Calculated properties

compound	space group	theory	remark	result	lab value
As2O6Pb	P-31m	HSE06	-	calculated lowest direct bandgap 4.24 eV	-
AgCl4Cs2	Cmmm	HSEsol	-	calculated lowest direct bandgap 0.56 eV; mass density 3.87 g/cm³; energy relative to competing phases 10 meV per atom	-
F3PdTl	Pm-3m	HSE06	-	calculated lowest direct bandgap 3.59 eV	-
Fe3Li5O8	C2	r²SCAN+U	-	calculated lowest direct bandgap 0.85 eV	-
lead chlorobromide	Imma	r²SCAN+rVV10	-	calculated lowest direct bandgap 3.42 eV	-
BaHo2O5Zn	I4/mcm	PBE	4f levels left out	calculated lowest direct bandgap 3.38 eV	-
MoO6Ra2Sr	C2/m	HSE06	-	calculated lowest direct bandgap 3.53 eV	-
Cu2Mg2SSe2	R3m	HSEsol	-	calculated lowest direct bandgap 1.94 eV; mass density 4.97 g/cm³; energy relative to competing phases 21 meV per atom	-
lithium orthotantalate	P2/c	r2SCAN	-	calculated lowest direct bandgap 5.09 eV	Li3TaO4 (alloy, Fm-3m): smallest direct gap = 4.95 eV (diffuse reflectance)
BBrO3Pb2	P321	HSE06	-	calculated lowest direct bandgap 4.38 eV	band gap = 3.33 eV (UV absorption edge)
O4ScW	C2/m	r²SCANh	-	calculated lowest direct bandgap 1.18 eV; mass density 6.08 g/cm³; energy relative to competing phases 82 meV per atom	-
lithium metaborate	R-3m	HSE06	-	calculated lowest direct bandgap 10.35 eV	LiBO2 (P21/c): optical gap = 7.56 eV (vacuum-UV transmission cutoff)
Fe4F13	C2	r²SCAN+U	-	calculated lowest direct bandgap 1.99 eV	-
F6MgSn2	C2/c	HSE06	-	calculated lowest direct bandgap 5.20 eV	-
EuFeH8Mg2	P-3m1	HSE06	-	calculated lowest direct bandgap 2.06 eV	-
AsSbSeTe2	R3m	HSE06	-	calculated lowest direct bandgap 0.66 eV	-
AgBaTbTe3	Cmcm	HSE06	4f levels left out	calculated lowest direct bandgap 1.63 eV	-
palladium dichloride	P6/m	PBE	-	calculated lowest direct bandgap 1.23 eV	-
Cl2CsI4Nb	Cm	HSEsol	-	calculated lowest direct bandgap 1.48 eV; mass density 3.82 g/cm³; energy relative to competing phases 31 meV per atom	-
AsCl2MnNa3	P4/nmm	PBE	-	calculated lowest direct bandgap 0.51 eV	-
Tl2LaLuO4	P2/m	HSE06	-	calculated lowest direct bandgap 2.17 eV	-
vanadium(III) fluoride	Im-3	r2SCAN	-	calculated lowest direct bandgap 0.23 eV	-
TlOH·H2O	Cmc21	HSE06	-	calculated lowest direct bandgap 4.08 eV	-
NaLaHf2O6	R3	HSE06	-	calculated lowest direct bandgap 5.74 eV	-
Br5ClLi2Zr	Cc	HSE06	-	calculated lowest direct bandgap 4.00 eV	-
Ca3GdSb3	P213	r2SCAN	-	calculated lowest direct bandgap 0.85 eV	-
BiFeO3	Cm	r2SCAN	-	calculated lowest direct bandgap 1.92 eV	-
BiLaNa2S4	I-4m2	HSE06	-	calculated lowest direct bandgap 1.43 eV	-
calcium selenogallate	I-4	HSE06	-	calculated lowest direct bandgap 3.10 eV	-
AsCuO4	P42/m	r2SCAN	-	calculated lowest direct bandgap 1.52 eV	-
SrCaHf2O6	Pmc21	HSE06	-	calculated lowest direct bandgap 6.01 eV	-
caesium antimonide	P63/mmc	HSE06	-	calculated lowest direct bandgap 0.84 eV	Cs3Sb (alloy, Fd-3m): band gap = 1.6 eV (300 K)